compound; space group; case; functional; remark; calculated smallest direct gap [eV]; observed
NaCl (sodium chloride); -; film with its surfaces parallel to the (001) planes, approximately 14 Å thick, with Li on the outermost Na sites; DFT-r2SCAN; -; 5.924; -
3R-gallium selenide; -; ultrathin sheet, 1-layer-thick film; HSE06@PBE; -; 2.943; GaSe (R3m): band gap = 3.5 eV (film, doped, 1 layer, 77 K, Scanning tunnelling spectroscopy)
ordered W₀.₅Mo₀.₅Te₂; #59; ultrathin sheet, 4-layer slab; DFT-PBE; -; 0.946; -
ordered Ga₀.₂₅Al₀.₇₅P₀.₂₅As₀.₇₅; #160; -; DFT-r2SCAN; -; 1.557; -
antifluorite lithium oxide; -; (111) surface plane, film thickness 10.5 Å; MS2; -; 3.096; -
GaAlN2; -; (11-20) film, about 8 Å thick; DFT-PBEsol; -; 2.152; -
ordered Mg₀.₅Zn₀.₅O; #187; (11-20) surface plane, film thickness 3.5 Å; DFT (LDA); -; 2.842; Mg0.5Zn0.5O (alloy, P63mc): band gap = 4.5 eV (film)
BaCl₂ (barium chloride); -; film with its surfaces parallel to the (10-10) planes, approximately 14 Å thick, with Br on the outermost Cl sites; DFT-PBEsol; -; 4.436; -
ordered Ga₀.₅Al₀.₅P₀.₅Sb₀.₅; #160; (11-20) surface plane, film thickness 8.3 Å; HSE06@PBE; -; 1.709; -
ordered Cd₀.₅Hg₀.₅Se₀.₅Te₀.₅; #156; (11-20) surface plane, film thickness 9.1 Å; HSEsol; -; 1.750; -
H₄NBr phase IV; -; (110) surface plane, film thickness 8.4 Å; PBE+D3; -; 3.963; -
ordered Mg₀.₅Zn₀.₅Te; #160; -; MS2; -; 1.668; -
In₂AlAs₂Sb; #156; (11-20) surface plane, film thickness 8.7 Å; PBE+D3(BJ); -; 0.991; -
CaCdI₄; #10; ultrathin sheet, 4-layer slab; HSEsol; -; 3.402; -
fluorite strontium fluoride; #225; (110) surface plane, film thickness 8.0 Å; HSE06@PBE; -; 7.564; -
ordered ZnSe₀.₅Te₀.₂₅S₀.₂₅; #121; (100) surface plane, film thickness 11.4 Å; HSE06@PBE; -; 1.507; -
GaAsP2Se6; R3; sheet, 1 layer; HSE06@PBE; -; 1.815; -
LuInO₃; #148; (10-11) surface plane, film thickness 9.2 Å; HSE06@PBE; -; 3.400; -
GeBi₂Te₄; #160; -; DFT-HSE06; doubtful: the step to a band edge, which was taken from another method's bands, may not hold here; 0.451; GeBi2Te4 (alloy, R-3m): band gap = 0.18 eV (10 K, photon-energy-dependent ARPES)
zinc blende gallium nitride; -; (110) surface plane, film thickness 9.5 Å; DFT (LDA); -; 1.707; bulk GaN (zincblende, F-43m): band gap = 3.23 eV (298 K)
tetragonal zirconia; -; (100) surface plane, film thickness 5.4 Å; DFT-PBE; -; 2.611; ZrO2 (tetragonal, P42/nmc): smallest direct gap = 5.87 eV (film, nanostructure, 5 nm layers in Al2O3 nanolaminate, Al2O3 absorption subtracted, optical transmission and reflection)
ordered Sn₀.₅Si₀.₅C; #160; -; DFT-HSE06; -; 3.065; -
CdTe (cadmium telluride); -; film with its surfaces parallel to the (10-10) planes, approximately 12 Å thick, with Se on the outermost Te sites; PBEsol+D3(BJ); -; 1.018; -
Li₃N (lithium nitride); #191; -; DFT-PBE; -; 1.291; -